We ran PET-MAD-S 1.6 (machine-learned potential) on ScIrGa (space group P-6m2, #187) and found that its C44 is 39.97 GPa, its Voigt-Reuss-Hill Poisson ratio ν_VRH is 0.339, its longitudinal sound speed in the polycrystalline material is 4.484 km s⁻¹, its polycrystalline transverse sound velocity is 2.214 km s⁻¹ and its elastic Debye temperature θD is 289.7 K. We ran HSE06 hybrid DFT on Rh5Sn (space group Cmmm, #65) and found that its E_form is -0.26 eV/atom. We ran r2SCAN+D3(BJ) on PdO2 (space group P63mc, #186) (ε_biax = +1% in the (0001) plane) and found that its elastic strain energy is 2.555 meV atom⁻¹ and its direction-averaged in-plane stress σip (positive for tension) is 3.730 GPa. We ran revTPSS on ScFeO3 (space group R-3c, #167) (remark: doubtful: it includes the strain energy of another functional's geometry) and found that its E_form is -2.18 eV/atom. Experimentally, TiO2 (anatase, I41/amd) has a band gap of 3.2 eV. When ramsdellite TiO2 (space group Pnma) is calculated with HSE06 hybrid DFT, the calculated bandgap energy is 4.13 eV. We ran TM on Ga4Al3N7 (space group R3m, #160) (remark: doubtful: it includes the strain energy of another functional's geometry) and found that its E_form is -0.91 eV/atom. We ran PET-OMAD-S (machine-learned potential) on Hf4PtPd (space group P4/mmm, #123) (-1.2% [001] uniaxial strain) (remark: without LO-TO splitting) and found that its highest Γ-point phonon frequency is 169 cm^-1. When ordered Sc0.25In0.25Ga0.5N (space group P3m1, #156) is calculated with r2SCAN meta-GGA, the lattice parameter along the a axis is 3.350 Å, the lattice constant c is 10.84 Å, the density ρ is 5.597 g cm⁻³ and the average nearest-neighbor distance is 2.001 Å. We ran BLYP on CrAu5 (space group Cmmm, #65) (fixed WAu5 cell) and found that its net spin moment is 0.68 μ_B/atom. We ran MACE-MPA-0 (machine-learned potential) on ordered Cd0.8Hg0.2Te (space group R3m, #160) and found that its E_form is -0.43 eV/atom. We ran optB88-vdW on Al4CN2O (space group I-42m, #121) and found that its V/N is 11.2 Å^3/atom. We ran M05-2X on Sb2S2Te (space group C2/m, #12) and found that its calculated bandgap energy is 2.95 eV. When InLaTe2 (space group R3m, #160) is calculated with RPA@r2SCAN, the E_form is -1.12 eV/atom. When TiMo2Al (space group Ama2, #40) is calculated with DFT (PBEsol), the elastic Debye temperature θD is 458.5 K. When ordered Rb2S0.5Se0.5 (space group P4/mmm, #123) is calculated with HSE06 hybrid DFT, the conduction-band effective mass is 0.34 m_0. We ran HSE06 hybrid DFT on Ca2Co3Zn (space group R-3m, #166) and found that its calculated bandgap energy is 0.00 eV. We ran B3LYP on ordered In2Sb0.5P0.5Bi (space group I-4, #82) and found that its V/N is 35.8 Å^3/atom. Experimentally, YZn5 (P6/mmm) has a = 5.185, c = 4.382 Å (diffraction). When YZn5 (space group P6/mmm, #191) is calculated with r2SCAN meta-GGA, the lattice parameter along the a axis is 5.268 Å, the lattice constant c is 4.131 Å, the density ρ is 6.955 g cm⁻³ and the average nearest-neighbor distance is 2.644 Å. When BaMnZnF6 (space group P312, #149) is calculated with PBEsol+SOC, the highest spin moment of any atom is 4.549 Bohr magnetons and the largest orbital moment magnitude on any atom is 0.000 Bohr magnetons. We ran PET-OMat-S (machine-learned potential) on Mg2HgZnS4 (space group P3m1) (remark: without LO-TO splitting) and found that its highest Γ-point phonon frequency is 368 cm^-1. We ran DFT (PBEsol) on SnSi13 (space group R3m) and found that its E_form is 0.05 eV/atom. When Cs2PuCl6 (space group P-3m1) (+0.8% biaxial strain in the (11-20) plane) is calculated with LDA+U, the highest spin moment of any atom is 4.002 Bohr magnetons. We ran DFT (PBEsol) on Ba2ReH7 (space group Cm, #8) and found that its hole effective mass mh* harmonically averaged over directions is 2.896 m_0, its G_Hill is 12.50 GPa, its Young's modulus (Voigt–Reuss–Hill average) is 33.90 GPa, its Voigt-Reuss-Hill Poisson ratio ν_VRH is 0.356 and its longitudinal sound speed in the polycrystalline material is 3.165 km s⁻¹. We ran SevenNet-0+D3(BJ) (machine-learned potential) on Sc4O4I3Br (space group Cm) and found that its V/N is 21.4 Å^3/atom. We ran DFT (PBEsol) on Ti2HfCN2 (space group Imm2, #44) (fixed Ti2NbCN2 cell) and found that its near-Fermi-level density of states (DOS, window half-width ≈ 0.2 eV) is 0.341 states/eV per atom, its direction-averaged ωp is 6.456 eV and its ρ0λ averaged over transport directions is 8.182 10⁻¹⁶ Ω m². When Li6AgAuO2 (space group P-6m2) is calculated with LAK, the conduction-band effective mass is 0.38 m_0. We ran rev-vdW-DF2 on Sn2TaSe4Te2 (space group C2/m) and found that its lowest zone-center optical phonon frequency (negative if imaginary) is -59.19 cm^-1. When Au3AgCu2 (space group P4/mmm, #123) (fixed Pd3AgCu2 cell) is calculated with HISS+SOC, the calculated bandgap energy is 0.00 eV. When YLuAl2O6 (space group R-3) is calculated with DFT (PBEsol), the compression modulus is 158 GPa. When ordered SrZr0.5Ti0.5O3 (space group C2/m, #12) (+1.6% biaxial strain parallel to (001), zero out-of-plane strain) is calculated with PBE0, the calculated bandgap energy is 4.80 eV. Experiment gives ScVO4 (I41/amd) a volume of 11.72 Å³/atom (diffraction). We ran r2SCAN meta-GGA on zircon-type ScVO4 (space group I41/amd) and found that its V/N is 11.7 Å^3/atom. We ran MS1 on HfSn2S5Se (space group Cm, #8) (remark: doubtful) and found that its hole effective mass mh* harmonically averaged over directions is 0.405 m_0.